First-principles data

Crystal; Symmetry; System; Functional; Result; experimental value
CuNCO; Cmcm, no. 63; at 8 GPa; r²SCAN+D3(BJ); calculated E_g^dir 1.595 eV; -
BaGe7P12; R-3; +2% biaxial strain in the (0001) plane; PBEsol; calculated E_g^dir 1.092 eV; -
rock-salt YN; Fm-3m; -1% uniaxial strain along [001]; r²SCAN; calculated E_g^dir 0.935 eV; unstrained YN (Fm-3m): smallest direct gap 1.45 eV (powder, optical absorption edge)
sodium bismuth hafnium oxide (NaBiHf2O6); C2/m, no. 12; on the lattice of NaBiTi2O6; TASK; calculated E_g^dir 4.250 eV; -
GaB4As3PSb; P1, no. 1; -; BLYP+D3(BJ); calculated E_g^dir 1.989 eV; -
hexagonal GaInO3; -; -; DD-r²SCANH; calculated E_g^dir 4.372 eV; GaInO3 (β-Ga2O3 type, C2/m): band gap 3.3 eV (approximate)
hafnium titanium oxide (HfTi3O8); Immm, no. 71; -; r²SCAN+D3(BJ)-ATM; calculated E_g^dir 2.543 eV; -
NaP3O8; C2/m, no. 12; -2% uniaxial strain along [001]; QSGW; calculated E_g^dir 9.793 eV; -
HfOS; P213; -; optB88-vdW; calculated E_g^dir 3.473 eV; -
zircon-type VLuO4; I41/amd, no. 141; +3% biaxial strain in the (001) plane, other dimensions held; HSE06; "calculated E_g^dir 4.565 eV; m_h* (harmonic average over directions) 4.216 m0; strain energy per atom 19.40 meV per atom; direction-averaged in-plane stress σ_ip (positive for tension) 7.457 GPa"; unstrained VLuO4 (I41/amd): band gap 3.87 eV (luminescence excitation spectra)
LiAgBa2Te2F2; P-4m2, no. 115; +2.25% shear strain between [001] and [100]; PBEsol; calculated E_g^dir 1.996 eV; -
ZrTi4S10; P-3m1; -; HSE06+D3(BJ); calculated E_g^dir 1.218 eV; -
calcium lanthanum titanium oxide (CaLa2TiO6); R-3, no. 148; on the lattice of CaLa2ZrO6; LDA; calculated E_g^dir 3.113 eV; -
copper bismuth oxide (CuBiO2); Immm, no. 71; -; LDA; calculated E_g^dir 0.739 eV; -
C14H8S2; P21/c, no. 14; at 8 GPa; HSE06+D3; "calculated E_g^dir 2.619 eV; m_h* (harmonic average over directions) 1.189 m0"; -
Cd2Pb2S3Te; Amm2, no. 38; -; AM05; calculated E_g^dir 1.126 eV; -
TaBi2PO8; P2/c, no. 13; -; r²SCAN; calculated E_g^dir 4.437 eV; -
In2Si2O7; C2/m; +2% uniaxial strain along [001]; HSE06@PBE; calculated E_g^dir 4.680 eV; -
cesium copper selenide (CsCuSe); P63/mmc, no. 194; -; LDA; calculated E_g^dir 0.393 eV; -
Mg2GeO4; I-42d; +3% biaxial strain in the (001) plane, other dimensions held; DD-r²SCANH; calculated E_g^dir 6.654 eV; Mg2GeO4 (spinel, Fd-3m): optical gap 5.1 eV (film, spectroscopic ellipsometry)
Si2Ge3; R3m, no. 160; at 3 GPa; HSE06; calculated E_g^dir 1.619 eV; -
cesium silver sulfide (CsAgS3); C2/c, no. 15; -1% biaxial strain in the (001) plane; GW (G₀W₀@PBEsol); calculated E_g^dir 2.961 eV; -
Cu4KRbCl4I2; Pm, no. 6; +4.5% biaxial strain in the (100) plane, other dimensions held; HSE06; "calculated E_g^dir 3.349 eV; m_h* (harmonic average over directions) 4.742 m0; strain energy per atom 6.554 meV per atom; direction-averaged in-plane stress σ_ip (positive for tension) 0.813 GPa"; -
Sn3S4Se2; -; sheet; HSE06@PBE; calculated E_g^dir 1.680 eV; -